First-principles data

Pb$_2$Bi intermetallic [P6$_3$/mmc, hexagonal] by DFT (PBE) -> mean atomic volume 32.6 Å3/atom
In2AlAs2Sb [Imm2] by revPBE -> formation energy -0.26 eV/atom
lithium indium hafnium oxide (LiInHf$_2$O$_6$) [R3, rhombohedral], uniaxial [0001] strain of -1% by WC -> ΔE vs. the undeformed cell 0.575 meV per atom, axial stress under uniaxial loading (tensile positive) -1.506 GPa
GeSi$_2$ [C2/m, monoclinic], (001) plane strained biaxially by -3% by GFN1-xTB (tight binding) -> ΔE vs. the undeformed cell 22.90 meV per atom, direction-averaged in-plane stress σ$_{ip}$ (positive for tension) -5.603 GPa
PbMgS2 [P3m1] by rev-vdW-DF2 -> average electron effective mass 0.49 m_0
Hf2Mo2CN3 [P-6m2] by DFT (PBE) -> DOS near E$_F$ (about ±0.2 eV) 0.493 states/eV per atom
Hf4ZrW3C8 [Cm], +2.4% biaxial strain in the (001) plane by DFT (PBEsol) (remark: doubtful) -> ΔE vs. the undeformed cell 23.74 meV per atom
BaPI [Cc] by DFT (PBE) -> cell length a 10.14 angstrom, cell length b 5.082 angstrom, c lattice constant 9.662 angstrom, volumetric mass density 4.442 g/cm^3, mean NN distance 2.874 angstrom, angle β between the conventional lattice vectors a and c 117.6 degrees
TaNb$_3$As$_2$Sb$_2$ [Pmm2, orthorhombic] by DFT (r2SCAN) (remark: without LO-TO splitting) -> maximum zone-center phonon frequency (no LO-TO splitting) 252 cm⁻¹
gold silver antimonide (Au$_3$Ag$_3$Sb$_2$) [Pmm2, orthorhombic] by PET-MAD-S 1.6 (machine-learned potential) (remark: doubtful: it relaxed to a cell whose proportions differ from the given one's by over 8%) -> mean atomic volume 20.2 Å3/atom
rock-salt stannous selenide by CHGNet 0.3.0 (machine-learned potential) -> VRH shear modulus G 2.74 GPa, E$_{VRH}$ 8.06 GPa, C$_{11}$ 53.16 GPa, C$_{12}$ 42.87 GPa, C$_{44}$ 1.75 GPa, ν (Hill average) 0.471 [lab value: SnSe (Pnma): shear modulus 9.7 GPa (ultrasonic pulse echo); SnSe (α, Pnma): Young's modulus 39 GPa, Poisson's ratio 0.22]
wurtzite ZnO [P63mc], +1.5% biaxial strain in the (0001) plane by GW (G0W0 from PBEsol) -> calculated lowest direct bandgap 2.051 eV [lab value: unstrained ZnO (P63mc): band gap 3.4 eV]